Computed values

CrSbBi in #12 / optB88-vdW (remark: doubtful: it includes the strain energy of another functional's geometry) / enthalpy of formation: 0.26 eV/atom
zirconium tin telluride Zr4SnTe10 in #12 / r²SCAN+D3(BJ) / enthalpy of formation: -0.86 eV/atom
Co-Cu-Ni compound Co7CuNi2 in #156 / MACE-MPA-0 (machine-learned potential) / enthalpy of formation: 0.02 eV/atom
ZnInAsSe in R3m / GGA-PBEsol / enthalpy of formation: -0.38 eV/atom
ordered PbS0.125Se0.875 in #187 / GGA-PBEsol / enthalpy of formation: -0.41 eV/atom
InGa3P4 in P3m1 / r²SCAN / enthalpy of formation: -0.44 eV/atom
calcium platinum phosphide CaPtP in #26 / HSE / enthalpy of formation: -1.29 eV/atom
manganese iron germanide MnFe6Ge6 in #191 / N12 (remark: doubtful: it includes the strain energy of another functional's geometry) / enthalpy of formation: -0.28 eV/atom
Pb10SSeTe8 in C2/m / GGA-PBEsol / enthalpy of formation: -0.38 eV/atom
palladium ruthenium germanide PdRu5Ge3 in #38 / GGA-PBEsol / enthalpy of formation: -0.02 eV/atom
lead cadmium telluride PbCd4Te5 in #160 / r²SCAN / enthalpy of formation: -0.49 eV/atom
V-Sn compound VSn2 in #70 / GGA-PBEsol / enthalpy of formation: -0.14 eV/atom
Mn-Co compound MnCo7 in #225 / LDA (remark: doubtful: it includes the strain energy of another functional's geometry) / enthalpy of formation: 0.08 eV/atom
In5BP5Sb in #25 / SOGGA / enthalpy of formation: 0.07 eV/atom
tantalum tungsten molybdenum sulfide TaWMoS6 in #8 / r²SCAN+D3(BJ) / enthalpy of formation: -1.10 eV/atom
C6H9N3Se2 in #4 / r²SCAN+D3(BJ) / enthalpy of formation: -0.05 eV/atom
Pt3AgGa2 in P4/mmm / GAM (remark: doubtful: it relaxed to a cell whose proportions differ from the given one's by over 8%) / enthalpy of formation: -0.58 eV/atom
ZnSe in P63/mmc / HSE06+D3(BJ) (remark: doubtful: it includes the strain energy of another functional's geometry) / enthalpy of formation: -0.56 eV/atom [experiment: ZnSe (F-43m): formation enthalpy = -170 kJ/mol (give or take 0.022, at room temperature, by oxide-melt solution calorimetry)]
inverse perovskite Ti3InN / GGA-PBEsol / enthalpy of formation: -1.00 eV/atom
BaLaSe2F in P4/nmm / HSE / enthalpy of formation: -2.77 eV/atom
InSbTe3 in #156 / r²SCAN+D3(BJ) / enthalpy of formation: -0.26 eV/atom
Ir-Ag-Cu-Al compound Ir3AgCu2Al2 in #47 / GGA-PBEsol / enthalpy of formation: -0.29 eV/atom
ZrRhAu in I4mm / MACE-MPA-0 (machine-learned potential) / enthalpy of formation: -0.68 eV/atom
NaGaAsH in #186 / GGA-PBEsol / enthalpy of formation: -0.34 eV/atom
AgAlSiS4 in #5 / GGA-PBEsol / enthalpy of formation: -0.68 eV/atom
SrCaO2 in P-3m1 / GGA-PBEsol / enthalpy of formation: -2.80 eV/atom
Ni-Zn compound Ni4Zn5 in #139 / PET-OMat-S (machine-learned potential) / enthalpy of formation: -0.17 eV/atom
Ti5CuNi2 in P4/mmm / BEEF-vdW (remark: doubtful: it includes the strain energy of another functional's geometry) / enthalpy of formation: -0.13 eV/atom
RbBaTeF in P4/nmm / AM05 (remark: doubtful: it includes the strain energy of another functional's geometry) / enthalpy of formation: -2.10 eV/atom
Sc2Al3P3S3 in #25 / AM05 (remark: doubtful: it includes the strain energy of another functional's geometry) / enthalpy of formation: -0.98 eV/atom
La-Pd-Al compound LaPd4Al3 in #12 / r²SCAN / enthalpy of formation: -0.91 eV/atom
tetragonal TiRh / GGA-PBEsol / enthalpy of formation: -0.75 eV/atom [experiment: TiRh (phase not stated): formation enthalpy = -143 kJ/mol (calorimetry at 1400 K, high-temperature mixing calorimetry)]